Mn2V3Pt2Ni3 [P4/mmm]
functional: PET-OMat-S (machine-learned potential)
elastic tensor component C44: 119.2 GPa
Hill-averaged Poisson ratio: 0.289
aggregate compressional wave velocity VP: 5.310 km s⁻¹
shear sound speed (polycrystalline): 2.893 km s⁻¹
elastic Debye temperature θD: 409.8 K

tetragonal PbSi3 [P-4m2]
functional: MACE-MPA-0 (machine-learned potential)
elastic tensor component C44: 25.63 GPa
Hill-averaged Poisson ratio: 0.325
aggregate compressional wave velocity VP: 4.239 km s⁻¹
shear sound speed (polycrystalline): 2.160 km s⁻¹
elastic Debye temperature θD: 246.1 K

tetragonal Co2FeHf3 [P4/mmm]
functional: PET-OMat-S (machine-learned potential)
elastic tensor component C44: 59.85 GPa
Hill-averaged Poisson ratio: 0.308
aggregate compressional wave velocity VP: 4.342 km s⁻¹
shear sound speed (polycrystalline): 2.286 km s⁻¹
elastic Debye temperature θD: 304.3 K

tetragonal Au2Ag5 [I4/mmm]
functional: MACE-MPA-0 (machine-learned potential)
elastic tensor component C44: 38.07 GPa
Hill-averaged Poisson ratio: 0.374
aggregate compressional wave velocity VP: 3.214 km s⁻¹
shear sound speed (polycrystalline): 1.441 km s⁻¹
elastic Debye temperature θD: 184.6 K

rhombohedral GaBP2 [R3m], in the unit cell of GaBAs2
functional: PET-OMat-S (machine-learned potential)
elastic tensor component C44: 54.11 GPa
Hill-averaged Poisson ratio: 0.091
aggregate compressional wave velocity VP: 6.208 km s⁻¹
shear sound speed (polycrystalline): 4.163 km s⁻¹
elastic Debye temperature θD: 510.7 K

tetragonal Cr5VTa4 [P4/mmm]
functional: MACE-MPA-0 (machine-learned potential)
elastic tensor component C44: 57.61 GPa
Hill-averaged Poisson ratio: 0.339
aggregate compressional wave velocity VP: 5.473 km s⁻¹
shear sound speed (polycrystalline): 2.701 km s⁻¹
elastic Debye temperature θD: 369.5 K

tetragonal In2AuCu2Co [P-4m2]
functional: MACE-MPA-0 (machine-learned potential)
elastic tensor component C44: 12.59 GPa
Hill-averaged Poisson ratio: 0.393
aggregate compressional wave velocity VP: 3.415 km s⁻¹
shear sound speed (polycrystalline): 1.433 km s⁻¹
elastic Debye temperature θD: 188.0 K

trigonal Pt3Co4Fe3 [P3m1]
functional: EAM (force field)
elastic tensor component C44: 53.56 GPa
Hill-averaged Poisson ratio: 0.373
aggregate compressional wave velocity VP: 4.289 km s⁻¹
shear sound speed (polycrystalline): 1.929 km s⁻¹
elastic Debye temperature θD: 281.0 K

rhombohedral CdGeCl6 [R-3], in the unit cell of CdSnCl6
functional: SevenNet-0+D3(BJ) (machine-learned potential)
elastic tensor component C44: 8.67 GPa
Hill-averaged Poisson ratio: 0.278
aggregate compressional wave velocity VP: 3.098 km s⁻¹
shear sound speed (polycrystalline): 1.717 km s⁻¹
elastic Debye temperature θD: 195.1 K

rhombohedral BiTlNaCs [R3m]
functional: PET-OMat-S (machine-learned potential)
elastic tensor component C44: 5.18 GPa
Hill-averaged Poisson ratio: 0.279
aggregate compressional wave velocity VP: 1.826 km s⁻¹
shear sound speed (polycrystalline): 1.012 km s⁻¹
elastic Debye temperature θD: 94.99 K

hexagonal CdNiCe [P-62m]
functional: MACE-MPA-0 (machine-learned potential)
elastic tensor component C44: 39.38 GPa
Hill-averaged Poisson ratio: 0.343
aggregate compressional wave velocity VP: 3.560 km s⁻¹
shear sound speed (polycrystalline): 1.741 km s⁻¹
elastic Debye temperature θD: 210.9 K

tetragonal AgCaTe2 [P4/mmm]
functional: SevenNet-l3i5 (machine-learned potential)
elastic tensor component C44: 2.35 GPa
Hill-averaged Poisson ratio: 0.383

MnFe2Al4 [R-3m]
functional: PET-OMat-S (machine-learned potential)
elastic tensor component C44: 23.38 GPa
Hill-averaged Poisson ratio: 0.337
aggregate compressional wave velocity VP: 6.198 km s⁻¹
shear sound speed (polycrystalline): 3.074 km s⁻¹
elastic Debye temperature θD: 430.8 K

tetragonal Au7Co [I4/mmm]
functional: EAM (force field)
remark: not the ground state
elastic tensor component C44: 49.29 GPa
Hill-averaged Poisson ratio: 0.409
aggregate compressional wave velocity VP: 3.447 km s⁻¹
shear sound speed (polycrystalline): 1.352 km s⁻¹
elastic Debye temperature θD: 180.2 K

cubic Co3Cr [Pm-3m]
functional: PBEsol
elastic tensor component C44: 217.0 GPa
Hill-averaged Poisson ratio: 0.254
aggregate compressional wave velocity VP: 7.469 km s⁻¹
shear sound speed (polycrystalline): 4.290 km s⁻¹
elastic Debye temperature θD: 656.5 K

tetragonal SnRh4Sc2Ge [P4/nmm]
functional: PET-OMat-S (machine-learned potential)
elastic tensor component C44: 75.97 GPa
Hill-averaged Poisson ratio: 0.312
aggregate compressional wave velocity VP: 5.272 km s⁻¹
shear sound speed (polycrystalline): 2.754 km s⁻¹
elastic Debye temperature θD: 364.0 K

Ta4RhSn [I422]
functional: MACE-MPA-0 (machine-learned potential)
elastic tensor component C44: 48.30 GPa
Hill-averaged Poisson ratio: 0.410

tetragonal NiV7 [I4/mmm]
functional: MACE-MPA-0 (machine-learned potential)
elastic tensor component C44: 47.64 GPa
Hill-averaged Poisson ratio: 0.380
aggregate compressional wave velocity VP: 6.331 km s⁻¹
shear sound speed (polycrystalline): 2.783 km s⁻¹
elastic Debye temperature θD: 397.4 K

tetragonal SnAg2BeSe4 [I-4]
functional: MACE-MPA-0 (machine-learned potential)
elastic tensor component C44: 22.05 GPa
Hill-averaged Poisson ratio: 0.346
aggregate compressional wave velocity VP: 3.568 km s⁻¹
shear sound speed (polycrystalline): 1.730 km s⁻¹
elastic Debye temperature θD: 197.8 K

SnIrF6 [R-3]
functional: SevenNet-l3i5 (machine-learned potential)
elastic tensor component C44: 13.47 GPa
Hill-averaged Poisson ratio: 0.233
aggregate compressional wave velocity VP: 2.182 km s⁻¹
shear sound speed (polycrystalline): 1.288 km s⁻¹
elastic Debye temperature θD: 164.9 K

MnFeNi6 [P4/mmm]
functional: PET-OMat-S (machine-learned potential)
elastic tensor component C44: 134.3 GPa
Hill-averaged Poisson ratio: 0.268
aggregate compressional wave velocity VP: 5.845 km s⁻¹
shear sound speed (polycrystalline): 3.290 km s⁻¹
elastic Debye temperature θD: 487.7 K

cubic BiNa2Cs [Fm-3m]
functional: r2SCAN
elastic tensor component C44: 6.03 GPa
Hill-averaged Poisson ratio: 0.284
aggregate compressional wave velocity VP: 2.470 km s⁻¹
shear sound speed (polycrystalline): 1.356 km s⁻¹
elastic Debye temperature θD: 138.2 K

tetragonal BiZnCaSb [I4/mmm], in the unit cell of SrZnBiSb
functional: PBEsol
elastic tensor component C44: 11.99 GPa
Hill-averaged Poisson ratio: 0.282
aggregate compressional wave velocity VP: 2.774 km s⁻¹
shear sound speed (polycrystalline): 1.529 km s⁻¹
elastic Debye temperature θD: 167.8 K

tetragonal SnAl7Ba2 [P-4m2]
functional: PET-OMat-S (machine-learned potential)
elastic tensor component C44: 36.74 GPa
Hill-averaged Poisson ratio: 0.270
aggregate compressional wave velocity VP: 4.639 km s⁻¹
shear sound speed (polycrystalline): 2.603 km s⁻¹
elastic Debye temperature θD: 295.7 K

Na3VTe4 [R3m]
functional: PBEsol
elastic tensor component C44: 6.15 GPa
Hill-averaged Poisson ratio: 0.416
aggregate compressional wave velocity VP: 2.382 km s⁻¹
shear sound speed (polycrystalline): 0.901 km s⁻¹
elastic Debye temperature θD: 98.77 K

Ti6RuRh [I4/mmm]
functional: PET-OMat-S (machine-learned potential)
elastic tensor component C44: 73.64 GPa
Hill-averaged Poisson ratio: 0.306
aggregate compressional wave velocity VP: 5.867 km s⁻¹
shear sound speed (polycrystalline): 3.103 km s⁻¹
elastic Debye temperature θD: 410.7 K

trigonal In2Au2Fe [P-3m1]
functional: PET-OMat-S (machine-learned potential)
elastic tensor component C44: 17.67 GPa
Hill-averaged Poisson ratio: 0.439
aggregate compressional wave velocity VP: 2.880 km s⁻¹
shear sound speed (polycrystalline): 0.953 km s⁻¹
elastic Debye temperature θD: 117.7 K

NbV2C2 [R-3m]
functional: PET-OMAD-S (machine-learned potential)
elastic tensor component C44: 85.29 GPa
Hill-averaged Poisson ratio: 0.296
aggregate compressional wave velocity VP: 7.486 km s⁻¹
shear sound speed (polycrystalline): 4.029 km s⁻¹
elastic Debye temperature θD: 604.6 K

rhombohedral Cd4Ni3 [R-3m]
functional: MACE-MPA-0 (machine-learned potential)
elastic tensor component C44: 22.28 GPa
Hill-averaged Poisson ratio: 0.387
aggregate compressional wave velocity VP: 3.414 km s⁻¹
shear sound speed (polycrystalline): 1.465 km s⁻¹
elastic Debye temperature θD: 185.0 K

RhCo2Ru2Al5 [P4/mmm]
functional: PBEsol
elastic tensor component C44: 131.3 GPa
Hill-averaged Poisson ratio: 0.261
aggregate compressional wave velocity VP: 6.977 km s⁻¹
shear sound speed (polycrystalline): 3.968 km s⁻¹
elastic Debye temperature θD: 566.6 K

VN [I41md]
functional: optB86b-vdW
elastic tensor component C44: 254.2 GPa
Hill-averaged Poisson ratio: 0.181
aggregate compressional wave velocity VP: 10.69 km s⁻¹
shear sound speed (polycrystalline): 6.674 km s⁻¹
elastic Debye temperature θD: 1073 K
measured: VN (B1, Fm-3m): Debye temperature 420 K (calorimetric, computed per mole of metal atoms only, low-temperature specific heat); VN (Fm-3m): Poisson's ratio 0.256 (film, VRH average of measured elastic constants)

Hg2Zn5S7 [I-4m2]
functional: SevenNet-0 (machine-learned potential)
elastic tensor component C44: 29.36 GPa
Hill-averaged Poisson ratio: 0.336
aggregate compressional wave velocity VP: 4.286 km s⁻¹
shear sound speed (polycrystalline): 2.131 km s⁻¹
elastic Debye temperature θD: 254.0 K